## TaCoTe₅ (space group Cmcm)
HSE03 results
calculated bandgap: 0.00 eV

## RbCrSe₂O₈ (space group P-3), using the RbCrS₂O₈ cell parameters
HSE06 hybrid DFT results
calculated bandgap: 4.99 eV

## CaCoNiGe₂ (space group I-4m2), under biaxial strain of -2% in the (001) plane
HSE06 hybrid DFT results
calculated bandgap: 0.00 eV

## ZrSiO4 (space group R-3m)
optB86b-vdW results
calculated bandgap: 1.54 eV
lab value: ZrSiO4 (phase not stated): band gap 6.5 eV

## Zr₄Pt₄SnGeSi₂ (space group Pm), -1.2% axial strain in the [001] direction
PBE0-1/3 results
calculated bandgap: 2.52 eV

## HgCdSeTe (space group Pmn21)
MGGAC results
calculated bandgap: 0.86 eV

## TaCo₂ (space group C2/m)
DFT (PBEsol) results
calculated bandgap: 0.00 eV

## C6H4Br2S (space group P21/c)
HSE06+D3 results
calculated bandgap: 3.64 eV

## Fe₄CoPd₂Ni (space group P4/mmm)
AM05 results
calculated bandgap: 0.00 eV

## Ti₂CuAl₃ (space group P6₃/mmc), shear strain of +2.4% between the [11-20] and [0001] directions
r2SCAN meta-GGA results
calculated bandgap: 0.00 eV

## C₂₄Cl₁₆N₂ (space group P2₁/c)
r²SCAN+rVV10 results
calculated bandgap: 1.52 eV

## Ca2AuCu4As3 (space group P-4m2), -1.2% biaxial strain in the (001) plane
HSE06 hybrid DFT results
calculated bandgap: 0.00 eV

## Ba₃ZrTi₂O₉ (space group Amm2), +1% biaxial strain parallel to (001), zero out-of-plane strain
HSE06 hybrid DFT results
calculated bandgap: 3.55 eV

## Pb2Cd2SeTe3 (space group Pmm2)
TASK results
calculated bandgap: 0.39 eV

## face-centered cubic Rh, ε = +2.4% along [111], all other strain components zero
HSE06 hybrid DFT results
calculated bandgap: 0.00 eV
lab value: unstrained Rh (Fm-3m): band gap 0 eV (a metal, no gap)

## Ca₂LaNbO₆ (space group C2/m), using the Sr₂LaNbO₆ cell parameters
GW (G₀W₀@r²SCAN) results
calculated bandgap: 4.58 eV

## TiSe₅ (space group Cmcm), under biaxial strain of -1.2% in the (010) plane
HSE06+D3(BJ) results
calculated bandgap: 0.00 eV

## Al₂Te₅ (space group Cmc2₁)
HSE06 hybrid DFT results
calculated bandgap: 1.58 eV

## Sn2TiO4 (space group P42/mbc), +3% uniaxial strain along [110], other dimensions held
r2SCAN meta-GGA results
calculated bandgap: 1.33 eV
lab value: unstrained Sn2TiO4 (P42/mbc): band gap 1.5 eV (powder, surface photovoltage spectroscopy)

## NaGaTe2 (space group P-4m2), +1% biaxial strain in the (001) plane, other dimensions held
PBE0 results
calculated bandgap: 1.74 eV

## Sr₄AuAg₃ (space group Pmm2), using the Sr₄AuZn₃ cell parameters
HSE12 results
calculated bandgap: 0.00 eV

## Cs₃OsO₄ (space group I4/mmm)
WC results
calculated bandgap: 0.00 eV

## Bi₂Ge₂O₇ (space group Fd-3m), +2.4% axial strain in the [001] direction
r²SCAN+D3(BJ) results
calculated bandgap: 2.68 eV

## Zr₆SiP₂ (space group P-62m)
DFT-LDA results
calculated bandgap: 0.00 eV